Crystal, Space group, Theory, Remark, Volume [Å³ per atom], experiment
monoclinic Hg₃Tl₂Te₄, "C2/c, #15", B3LYP, it relaxed far from the starting structure, 45, "volume 31.42 Å³/atom (293 K, diffraction)"
Th3N4, R-3m, "PET-MAD (a learned potential that was trained on r2SCAN), at its own relaxed structure and not DFT's", -, 17, volume 16.94 Å³/atom (diffraction)
A15 niobium-germanium, "Pm3̄n, #223", BLYP, -, 18, volume 17.25 Å³/atom (diffraction)
γ-tin nitride, -, RPBE, -, 14, -